DFT results

formula; symmetry; case; functional; remark; result; lab value
BaMgAg2As2O8; P-3; -; PBEsol; -; bulk modulus 88 GPa; -
SrMoO3; Imma; +0.8% biaxial strain in the (001) plane; r²SCAN; -; calculated band gap 0.00 eV; -
TaOsAgO6; P312; -; OFR2; -; "density of states within about 0.2 eV of the Fermi level 0.343 states/eV per atom; spin polarisation near the Fermi level 68.85 %; largest spin moment on one atom 1.365 μB"; -
VPtSe3Te; Cm; +3% (100) biaxial strain; HSE06+D3(BJ); -; largest spin moment on one atom 1.428 μB; -
SrMnAgP; P4/nmm; -; PBEsol; -; lowest optical phonon at the zone centre (negative if imaginary) 34.47 cm⁻¹; -
Mg2Hg2Zn3CdS8; Pm; -; optB88-vdW; -; calculated smallest direct gap 0.841 eV; -
Ca2Ir4InGe3; P-4m2; -2.4% uniaxial strain parallel to [001]; r²SCAN; -; mean transverse strain 1.009 %; -
C12H30I4N2; C2/m; at 3 GPa; HSE06; -; mean electron effective mass 1.68 m_e; -
Ni8Ge; I4/mmm; -; MS1; -; net magnetic moment 0.49 μB/atom; -
MoCo3Si4; R3; +1% (0001) biaxial strain; PBEsol; -; volume 11.8 Å³/atom; -
TaPtSe4; P-3m1; ordered, space group P-3m1, 50% unlike pairs; MS-B86bl; doubtful: it includes the strain energy of another functional's geometry; formation energy -0.42 eV/atom; -
InB6N4As3; Imm2; -1.6% (010) biaxial strain; PET-OMAD-S (machine-learned potential); -; volume 9.9 Å³/atom; -
Ta4Mo3; C2/m; -1% biaxial strain in the (001) plane; r²SCAN; -; "lattice constant a 10.23 Å; lattice constant b 3.193 Å; lattice constant c 7.242 Å; density 14.33 g/cm³; mean distance to the nearest neighbour 2.737 Å; shortest distance from Mo to its first shell of neighbours 2.706 Å"; -
SnGe4SiN8; Pm; +5.4% shear strain between [100] and [010]; HSE06@PBE; -; calculated smallest direct gap 3.337 eV; -
PuCo2; Fd-3m; -; r²SCAN; doubtful; volume 14.7 Å³/atom; volume = 14.55 Å³/atom (diffraction)
SrLaZn2Si2; P-3m1; +0.75% biaxial strain in the (0001) plane; LDA; -; density of states within about 0.2 eV of the Fermi level 0.433 states/eV per atom; -
FeSn2; I4/mcm; -; MVS; -; "density of states within about 0.2 eV of the Fermi level 0.507 states/eV per atom; spin polarisation near the Fermi level -33.89 %; largest spin moment on one atom 2.274 μB"; ordered moment = 1.64 μB (C16 (CuAl2 type), for Fe, 5 K)
HfNb2P; Cmcm; +4.5% (001) biaxial strain; PET-OMat-S (machine-learned potential); -; volume 18.5 Å³/atom; -
SrPtCuZn; R3m; -; PBEsol; -; lowest optical phonon at the zone centre (negative if imaginary) 69.66 cm⁻¹; -
MoNi9As2; P4/mmm; at the lattice parameters of MoNi9Sb2; v2-sregTM; -; "density of states within about 0.4 eV of the Fermi level 1.042 states/eV per atom; spin polarisation near the Fermi level -6.71 %; largest spin moment on one atom 0.461 μB"; -
Cu4ZnCdSi2S4Se4; P1; +1% uniaxial deformation along [010], cell otherwise fixed; r²SCAN; -; calculated band gap 1.09 eV; -
AlB2-type ZrB2; P6/mmm; +1% uniaxial strain parallel to [0001]; PBEsol; -; "density of states within about 0.2 eV of the Fermi level 0.106 states/eV per atom; energy relative to the unstrained cell 1.230 meV/atom; uniaxial stress, positive in tension 3.965 GPa"; -
Mn2Ta2CSi2; I4/mmm; -; HSE06; doubtful; lowest optical phonon at the zone centre (negative if imaginary) 98.99 cm⁻¹; -
Ti2HfMoC4; C2/m; +1.5% biaxial strain in the (001) plane; r²SCAN; -; volume 11.0 Å³/atom; -